Calculated properties

## ZnGd2BaO5 (Pnma)
PBEsol results
computed band gap: 2.69 eV

## potassium trihydrogen selenite (Pbcn), on the r2SCAN+rVV10 structure
r2SCAN0 results
computed band gap: 7.13 eV
expt.: optical gap = 4.88 eV (single crystal, 293 K, optical absorption edge)

## TlAsS2 (P21/c)
HSE06, corrected for spin-orbit coupling results
computed band gap: 2.40 eV
expt.: band gap = 1.8 eV (lorandite)

## ZnErCsSe3 (Cmcm), on the r2SCAN+rVV10 structure
DD-r2SCANH results
remark: 4f levels left out
computed band gap: 3.70 eV
expt.: optical gap = 2.56 eV (for the face normal to the 10.9 Å axis, at an unstated temperature, by optical absorption, on a single crystal)